formula; symmetry; system; method; remark; result; experiment
BaAg2SnSe4; I222; (010) surface, 11.6 Å film; HSE06@PBE; -; conduction band minimum below the vacuum level 4.1 eV; -
monoclinic ordered Ge₁.₅Si₁.₅N₄; #5; neutral Ge vacancy defect (Vac_Ge) (site 2 of 2), 28-atom host supercell; DFT-PBEsol; -; "total spin magnetic moment of the cell 4 Bohr magnetons; maximum spin magnetic moment on a single atom 0.462 Bohr magnetons"; -
cubic Cu₄OSe; #215; -; hybrid DFT (HSE06); -; calculated band gap Eg 2.5 eV; -
hexagonal LiAuSn; #194; Cd dopant on an Au site (Cd_Au), 25% Cd doping; DFT-PBE; doubtful; "cell length a 4.764 Å; c lattice constant 6.302 Å"; -
(010) orthorhombic PtNiGeSi surface; #26; 11.8 Å thick film; DFT-PBEsol; -; specific surface energy 2.0 J/m2; -
rhombohedral ordered Ga₀.₅Al₀.₅P₀.₅Sb₀.₅; #160; neutral Al-on-P antisite defect (Al_P), 28-atom host supercell; DFT-PBE; -; density of states N(E) averaged over approximately EF ± 0.4 eV 0.213 states/eV per atom; -
tetragonal Ba₂TiSnO₆; #99; -; DFT (r2SCAN); -; calculated band gap Eg 3.3 eV; -
tetragonal RuSn₂; #140; As dopant on a Sn site (As_Sn), 6.25% As doping; DFT-PBE; -; density of states N(E) averaged over approximately EF ± 0.4 eV 0.585 states/eV per atom; -
rhombohedral ordered In₀.₅Ga₀.₅As₀.₅Sb₀.₅; #160; neutral Sb self-interstitial (Sbᵢ), 52-atom supercell, referenced to the pure elements; PET-OMat-S (machine-learned potential); -; E_form 1.9 eV; -
(0001) α-cobalt metal surface; #194; 7.9 Å thick film; DFT-PBEsol; -; WF 5.1 eV; work function = 5.1 eV (hcp, (0001) face, 300 K, photoemission)
rutile TiO2; P42/mnm; (001) surface, 5.8 Å film; Buckingham (force field); -; specific surface energy 2.3 J/m2; TiO2 (rutile, P42/mnm): mean surface energy = 2.2 J/m² (surface enthalpy)
cubic Co₃NiSi₈; #221; neutral Ni-on-Co antisite defect (Ni_Co), 24-atom supercell, referenced to the pure elements; rSCAN; doubtful: it includes the strain energy of another functional's geometry; E_form 0.0 eV; -
(010) orthorhombic ordered Mg₀.₆Zn₀.₄O surface; #71; 4.2 Å thick film; DFT-PBEsol; -; conduction band minimum below the vacuum level 2.9 eV; -
trigonal strontium cerium oxide; #156; K dopant on a Sr site (K_Sr), 1/6 substitution; HSE06+D3(BJ); doubtful; total spin magnetic moment of the cell 1 Bohr magnetons; -
tetragonal Sc₂BC₂; #139; -; r2SCAN+rVV10; -; density of states N(E) averaged over approximately EF ± 0.4 eV 0.343 states/eV per atom; -
monoclinic YVS₆; #6; 2D sheet, layer count 2; DFT (r2SCAN); doubtful; WF 6.1 eV; -
orthorhombic ordered Ge₀.₂₅Si₀.₇₅O₂; #65; neutral Ge-on-Si antisite defect (Ge_Si) (site 2 of 2), 24-atom supercell, referenced to the pure elements; DFT (r2SCAN); doubtful; E_form 3.4 eV; -
rhombohedral Li₂CdSnGe₂; #160; -; PET-OMAD-S (machine-learned potential); -; formation energy per atom -0.2 eV/atom; -
Na3TaS4; P-43m; -; DFT (r2SCAN); -; cell length a 6.880 Å; -
indium monoantimonide; -; (110) thin film, thickness ≈ 11 Å, As substituted for the outermost Sb; PBE0@PBE; -; conduction band minimum below the vacuum level 3.7 eV; -
triclinic GeCSi₁₀; #1; neutral C vacancy defect (Vac_C), 48-atom host supercell; DFT-PBE; -; "mean outward relaxation of the nearest neighbours around the defect 0.046 Å; largest displacement of a host atom 0.287 Å"; -
SrCO3; Pnma; (110) surface, 11.2 Å film; DFT-PBE; -; valence band maximum below the vacuum level 5.6 eV; -
(100) tetragonal ordered Sn₀.₅Ge₀.₅O₂ surface; #119; 5.8 Å thick film; HSE06@PBE; -; conduction band minimum below the vacuum level 4.8 eV; -
(112̄0) rhombohedral silver tantalate surface; #167; 8.2 Å thick film; DFT-PBEsol; -; "nearest-neighbor distance averaged over all atoms 2.004 Å; film thickness (nucleus to nucleus) 7.497 Å; shortest interatomic distance 1.857 Å"; -
InGaBAs3; P3m1; (11-20) surface, 3.9 Å film; DFT (r2SCAN); -; conduction band minimum below the vacuum level 3.7 eV; -
rhombohedral Cu₃VSeS₃; #160; -; DFT-PBEsol; -; electron effective mass 1.60 m_0; -
(100) orthorhombic zirconium(IV) oxide surface; #29; 8.0 Å thick film; DFT-PBE; -; valence band maximum below the vacuum level 7.1 eV; -
(110) B1 barium monoselenide surface; -; 18.9 Å thick film; HSE06@PBE; -; conduction band minimum below the vacuum level 2.0 eV; BaSe (cubic, Fm-3m): electron affinity = 0.95 eV (298 K)
1T-Nb₂CS₂; -; 2D sheet, 1 monolayer; PBE+D3(BJ); -; energy of cleavage 0.6 J/m2; -
orthorhombic YScInN₃; #44; -; DFT (LDA); -; calculated min. direct gap 1.435 eV; -
BiSbSeTe₂; -; neutral Sb vacancy defect (Vac_Sb) in a sheet, 20-atom supercell, referenced to the pure elements; PET-OMat-S (machine-learned potential); doubtful: the cell, or its vacuum, may be too small for this result; E_form 1.5 eV; -
ordered Ba₀.₅Sr₀.₅HfSe₆; -; 2D sheet; PET-OMat-S (machine-learned potential); doubtful: the cell and its end members may not have kept one structure; mixing enthalpy ΔH_mix with respect to SrHfSe₆ and BaHfSe₆ in the same 2D structure 1.011 meV atom⁻¹; -